DFT results

Q: What does PBE+D3(BJ) give for monoclinic HfSeTe [P2/m] (-2.4% uniaxial strain parallel to [100])?
A: The a is 6.282 Å, the b-axis length is 3.797 Å, the lattice parameter c is 6.571 Å, the crystal density is 8.165 g/cc, the average nearest-neighbor distance is 2.732 Å and the shortest Te–neighbor distance in the first coordination shell is 2.856 Å.

Q: What does PBE give for CeNi4Si [Cmmm] (+0.75% biaxial strain in the (001) plane)?
A: The a is 5.118 Å, the b-axis length is 8.217 Å, the lattice parameter c is 4.001 Å, the crystal density is 7.954 g/cc, the average nearest-neighbor distance is 2.469 Å and the shortest Ce–neighbor distance in the first coordination shell is 2.793 Å.

Task: estimate the PBEsol result for tetragonal SnHfPb₂O₆ [P4mm] (biaxial ε∥ = +0.5%, (001) plane).
Answer: a 4.125 Å, lattice parameter c 8.206 Å, crystal density 9.603 g/cc, average nearest-neighbor distance 2.141 Å, shortest Sn–neighbor distance in the first coordination shell 1.994 Å and maximum distance from Sn to its first-shell neighbors 2.092 Å

Q: What does LDA give for orthorhombic ZrHf₃O₈ [Pmm2]?
A: The a is 3.536 Å, the b-axis length is 7.071 Å, the lattice parameter c is 5.085 Å, the crystal density is 9.855 g/cc, the average nearest-neighbor distance is 2.055 Å and the shortest Zr–neighbor distance in the first coordination shell is 2.068 Å.

Task: estimate the PBE result for Ga2AsSb [Pmm2] (+2% biaxial strain in the (001) plane).
Answer: a 4.325 Å, b-axis length 13.02 Å, lattice parameter c 5.854 Å, crystal density 5.078 g/cc, average nearest-neighbor distance 2.573 Å and shortest Sb–neighbor distance in the first coordination shell 2.661 Å

Task: estimate the PBEsol result for orthorhombic ZnEuGe [Immm].
Answer: a 4.254 Å, b-axis length 7.436 Å, lattice parameter c 8.100 Å, crystal density 7.516 g/cc and average nearest-neighbor distance 2.698 Å

Task: estimate the PBE result for tetragonal Ni₂KPBr [I4mm] (external pressure of 1 GPa).
Answer: a 3.660 Å, lattice parameter c 14.93 Å, crystal density 4.439 g/cc, average nearest-neighbor distance 2.536 Å, shortest Ni–neighbor distance in the first coordination shell 2.185 Å and maximum distance from Ni to its first-shell neighbors 2.185 Å

Q: What does PBE+U give for orthorhombic Mn₂HoBaO₆ [Cmmm]?
A: The a is 7.742 Å, the b-axis length is 7.963 Å and the lattice parameter c is 7.737 Å.

Q: What does r²SCAN give for monoclinic Sn₂InCu₃Ag₂ [Pm] (biaxial ε∥ = +2%, (100) plane)?
A: The a is 5.263 Å, the b-axis length is 4.276 Å, the lattice parameter c is 6.595 Å, the crystal density is 8.581 g/cc, the average nearest-neighbor distance is 2.653 Å and the shortest Cu–neighbor distance in the first coordination shell is 2.516 Å.

In experiments on SnZnO3 (R3c), a = 5.262, c = 14.003 Å (powder).
Q: What does PBE give for rhombohedral SnZnO₃ [R3c]?
A: The a is 5.350 Å, the lattice parameter c is 14.22 Å, the crystal density is 6.558 g/cc, the average nearest-neighbor distance is 2.034 Å, the shortest O–neighbor distance in the first coordination shell is 2.023 Å and the maximum distance from O to its first-shell neighbors is 2.358 Å.

In the lab, GeBi4Te7 (P-3m1) shows a = 4.36, c = 23.92 Å (powder XRD) and a density of 7.61 g/cm³ (hexagonal).
Task: estimate the rev-vdW-DF2 result for GeBi4Te7 [P-3m1].
Answer: a 4.390 Å, lattice parameter c 23.97 Å, crystal density 7.478 g/cc, average nearest-neighbor distance 3.082 Å, shortest Ge–neighbor distance in the first coordination shell 3.022 Å and maximum distance from Ge to its first-shell neighbors 3.022 Å

Task: estimate the PBEsol result for Zn5S4Se [I-4m2].
Answer: a 3.830 Å, lattice parameter c 27.05 Å, crystal density 4.470 g/cc and average nearest-neighbor distance 2.336 Å

Q: What does PBE+D3(BJ) give for rhombohedral PbGeAs₂ [R3m]?
A: The a is 3.978 Å, the lattice parameter c is 26.27 Å, the crystal density is 5.946 g/cc and the average nearest-neighbor distance is 2.528 Å.

As measured, NaFeF3 (Cmcm) has a = 3.138, b = 10.209, c = 7.459 Å (on the paper's own axes).
Q: What does PBEsol give for NaFeF3 [Cmcm] (no spin) (remark: doubtful)?
A: The a is 3.000 Å.

Task: estimate the PBE+U result for Ca4Co3F14 [P-62m].
Answer: a 6.410 Å and lattice parameter c 7.311 Å

Task: estimate the PBEsol result for Suzuki-type Li6MgCl8 [Fm-3m].
Answer: a 10.17 Å, crystal density 2.207 g/cc and average nearest-neighbor distance 2.512 Å

Task: estimate the PBEsol result for orthorhombic MnW [Cmmm].
Answer: a 3.099 Å, b-axis length 4.281 Å, lattice parameter c 4.053 Å, crystal density 14.75 g/cc and average nearest-neighbor distance 2.551 Å

Task: estimate the PBEsol result for orthorhombic Si₄CGe₃ [Amm2] (+1.5% uniaxial strain parallel to [100]).
Answer: a 3.766 Å, b-axis length 7.466 Å, lattice parameter c 10.46 Å, crystal density 3.867 g/cc, average nearest-neighbor distance 2.167 Å and shortest Ge–neighbor distance in the first coordination shell 2.305 Å

Q: What does PBEsol give for Si3Ge3N8 [R3] (+4.5% uniaxial strain along [0001])?
A: The a is 9.323 Å, the lattice parameter c is 6.037 Å, the crystal density is 4.540 g/cc, the average nearest-neighbor distance is 1.780 Å, the shortest Si–neighbor distance in the first coordination shell is 1.757 Å and the maximum distance from Si to its first-shell neighbors is 1.799 Å.

Q: What does PBEsol give for WMo [C2/m] (+1% uniaxial strain along [010])?
A: The a is 5.421 Å, the b-axis length is 17.94 Å, the lattice parameter c is 2.718 Å, the crystal density is 14.92 g/cc, the average nearest-neighbor distance is 2.710 Å and the shortest W–neighbor distance in the first coordination shell is 2.711 Å.

Task: estimate the PBE result for hexagonal NbSiC₂ [P6₃mc].
Answer: a 3.224 Å, lattice parameter c 11.05 Å, crystal density 4.841 g/cc, average nearest-neighbor distance 1.966 Å, shortest Si–neighbor distance in the first coordination shell 1.928 Å and maximum distance from Si to its first-shell neighbors 1.958 Å

Measurements on unstrained NbLiO3 (R3c) find a density of 4.64 g/cm³ (298 K).
Task: estimate the PBEsol result for monoclinic NbLiO₃ [C2/m] (biaxial ε∥ = -0.5%, (001) plane).
Answer: a 4.996 Å, b-axis length 9.568 Å, lattice parameter c 5.036 Å, crystal density 4.176 g/cc, average nearest-neighbor distance 1.970 Å and shortest O–neighbor distance in the first coordination shell 1.943 Å

Task: estimate the PBE result for orthorhombic SiTeO₄ [Cmmm].
Answer: a 6.696 Å, b-axis length 6.756 Å, lattice parameter c 2.982 Å, crystal density 5.409 g/cc, average nearest-neighbor distance 1.881 Å and shortest O–neighbor distance in the first coordination shell 1.785 Å

Task: estimate the PBEsol result for tetragonal KO₄Br [I4₁/a].
Answer: a 5.524 Å, lattice parameter c 13.06 Å, crystal density 3.051 g/cc and average nearest-neighbor distance 1.850 Å